Simulation summary

[r2SCAN meta-GGA] LaCoNb2O7Br (space group P4/mmm): cell parameter a = 3.888 Å, lattice parameter c = 11.83 Å, crystallographic density Dx = 5.347 g/cc, avg. NN distance rNN = 2.054 Å, min. Br–1NN distance = 2.749 Å, first-shell Br bond distance (max.) = 2.749 Å
[r2SCAN meta-GGA] rhombohedral Y₃Fe₂Co₆Ni (space group R3̄m): cell parameter a = 5.063 Å, lattice parameter c = 24.04 Å, crystallographic density Dx = 7.379 g/cc, avg. NN distance rNN = 2.543 Å
[HSE06 hybrid DFT] anticotunnite lithium oxide, +1.5% (100) biaxial strain: cell parameter a = 5.024 Å, length of lattice vector b = 3.132 Å, lattice parameter c = 5.901 Å, crystallographic density Dx = 2.138 g/cc, avg. NN distance rNN = 1.937 Å, min. Li–1NN distance = 1.933 Å [measured: unstrained Li2O (Fm-3m): density 2 g/cm³ (293 K)]
[HSE06 hybrid DFT] monoclinic Ti₅Pt₃Ni₂Ge₅ (space group C2), under 10 GPa pressure: cell parameter a = 12.74 Å, length of lattice vector b = 5.699 Å, lattice parameter c = 9.000 Å, crystallographic density Dx = 9.330 g/cc, avg. NN distance rNN = 2.427 Å, min. Ni–1NN distance = 2.402 Å
[r2SCAN meta-GGA] LaLuP2 (space group R-3m): cell parameter a = 4.103 Å, lattice parameter c = 20.07 Å, crystallographic density Dx = 6.400 g/cc, avg. NN distance rNN = 2.863 Å
[r2SCAN meta-GGA] monoclinic CuBi₃O₆ (space group P2/m): cell parameter a = 3.966 Å, length of lattice vector b = 5.572 Å, lattice parameter c = 6.768 Å, crystallographic density Dx = 8.944 g/cc, avg. NN distance rNN = 2.067 Å, lattice parameter β (conventional cell) = 102.5 deg
[r2SCAN meta-GGA] trigonal V₆TeSe (space group P3), under 12 GPa pressure: cell parameter a = 6.663 Å, lattice parameter c = 8.155 Å, crystallographic density Dx = 8.139 g/cc, avg. NN distance rNN = 2.411 Å, min. V–1NN distance = 2.328 Å, first-shell V bond distance (max.) = 3.007 Å
[r2SCAN meta-GGA] monoclinic Li₂CaY₃S₆ (space group C2/m): cell parameter a = 6.752 Å, length of lattice vector b = 11.70 Å, lattice parameter c = 6.774 Å, crystallographic density Dx = 3.376 g/cc, avg. NN distance rNN = 2.739 Å, lattice parameter β (conventional cell) = 109.4 deg
[r2SCAN meta-GGA] orthorhombic W₄Ir₂PtAg (space group Pmm2), +0.5% (001) biaxial strain: cell parameter a = 2.777 Å, length of lattice vector b = 4.511 Å, lattice parameter c = 9.814 Å, crystallographic density Dx = 19.22 g/cc, avg. NN distance rNN = 2.765 Å, min. Ir–1NN distance = 2.754 Å
[r2SCAN+D3(BJ)] monoclinic Hf₃Ti₂S₅Se₅ (space group Cm): cell parameter a = 13.70 Å, length of lattice vector b = 3.612 Å, lattice parameter c = 13.79 Å, crystallographic density Dx = 5.776 g/cc, avg. NN distance rNN = 2.509 Å, lattice parameter β (conventional cell) = 91.86 deg
[DFT (PBEsol)] cubic MnPtPdSn (space group F4̄3m), under 4 GPa pressure: cell parameter a = 6.292 Å, crystallographic density Dx = 12.67 g/cc, avg. NN distance rNN = 2.724 Å
[r2SCAN meta-GGA] orthorhombic RuCu₃Al₈ (space group C222): cell parameter a = 4.901 Å, length of lattice vector b = 8.438 Å, lattice parameter c = 8.543 Å, crystallographic density Dx = 4.771 g/cc, avg. NN distance rNN = 2.514 Å, min. Cu–1NN distance = 2.451 Å
[r2SCAN meta-GGA] orthorhombic Ba₄Zn₃Al (space group Pmm2): cell parameter a = 4.662 Å, length of lattice vector b = 5.421 Å, lattice parameter c = 11.17 Å, crystallographic density Dx = 4.543 g/cc, avg. NN distance rNN = 2.953 Å, min. Zn–1NN distance = 2.485 Å
[r2SCAN meta-GGA] monoclinic Ca₂LaInS₄ (space group P2/m): cell parameter a = 7.132 Å, length of lattice vector b = 4.159 Å, lattice parameter c = 7.291 Å, crystallographic density Dx = 3.741 g/cc, avg. NN distance rNN = 2.876 Å
[HSE06 hybrid DFT] Cu4ZnCdSn2S8 (space group C2), +1% biaxial strain in the (001) plane: cell parameter a = 7.849 Å, length of lattice vector b = 11.15 Å, lattice parameter c = 7.725 Å, crystallographic density Dx = 4.548 g/cc, avg. NN distance rNN = 2.367 Å, min. Sn–1NN distance = 2.414 Å
[r2SCAN meta-GGA] triclinic SrCu₂BiF₈ (space group P1̄): cell parameter a = 4.049 Å, length of lattice vector b = 5.394 Å, lattice parameter c = 8.037 Å, crystallographic density Dx = 5.562 g/cc, avg. NN distance rNN = 2.057 Å
[r2SCAN meta-GGA] inverse perovskite Sc₃InN, -1.2% (111) biaxial strain: cell parameter a = 4.436 Å, crystallographic density Dx = 5.018 g/cc, avg. NN distance rNN = 2.398 Å, min. Sc–1NN distance = 2.218 Å, first-shell Sc bond distance (max.) = 2.218 Å, ε⊥ (normal to the (111) plane) = 0.547 % [measured: unstrained Sc3InN (Pm-3m): a = 4.45 Å (powder)]
[r2SCAN meta-GGA] Cu2Al5 (space group I4/mmm): cell parameter a = 2.787 Å, lattice parameter c = 26.03 Å, crystallographic density Dx = 4.305 g/cc, avg. NN distance rNN = 2.646 Å, min. Cu–1NN distance = 2.539 Å, first-shell Cu bond distance (max.) = 2.787 Å
[HSE06 hybrid DFT] orthorhombic scandium(III) sulfide (Sc₂S₃) (space group Fddd), under 0.5 GPa pressure: cell parameter a = 7.395 Å, length of lattice vector b = 10.38 Å, lattice parameter c = 22.04 Å, crystallographic density Dx = 2.922 g/cc, avg. NN distance rNN = 2.552 Å, min. Sc–1NN distance = 2.549 Å [measured: Sc2S3 (Fddd) at ambient pressure: density 2.91 g/cm³]
[HSE06 hybrid DFT] orthorhombic MgCd₃O₄ (space group Cmmm), P2/m-ordered: cell parameter a = 6.518 Å, length of lattice vector b = 9.213 Å, lattice parameter c = 3.246 Å, crystallographic density Dx = 7.251 g/cc, avg. NN distance rNN = 2.249 Å
[r2SCAN meta-GGA] tetragonal Nb₃ZnIn₂ (space group P4/mmm): cell parameter a = 2.927 Å, lattice parameter c = 12.76 Å, crystallographic density Dx = 8.713 g/cc, avg. NN distance rNN = 2.857 Å, min. Zn–1NN distance = 2.787 Å, first-shell Zn bond distance (max.) = 2.927 Å
[DFT (PBEsol)] Mn2S3 (space group R-3c): cell parameter a = 5.686 Å, lattice parameter c = 15.54 Å, crystallographic density Dx = 4.718 g/cc, avg. NN distance rNN = 2.271 Å
[r2SCAN meta-GGA] trigonal BaSr₂Ti₃O₉ (space group P3̄m1), +2.4% (0001) biaxial strain: cell parameter a = 5.711 Å, lattice parameter c = 6.735 Å, crystallographic density Dx = 5.239 g/cc, avg. NN distance rNN = 2.148 Å, min. Ba–1NN distance = 2.814 Å, first-shell Ba bond distance (max.) = 2.855 Å
[r2SCAN+D3(BJ)] trigonal Pt₅Se₆Te₄ (space group P3̄m1), +0.75% uniaxial strain parallel to [11̄00]: cell parameter a = 3.890 Å, lattice parameter c = 25.51 Å, crystallographic density Dx = 9.779 g/cc, avg. NN distance rNN = 2.589 Å, min. Se–1NN distance = 2.546 Å, first-shell Se bond distance (max.) = 2.585 Å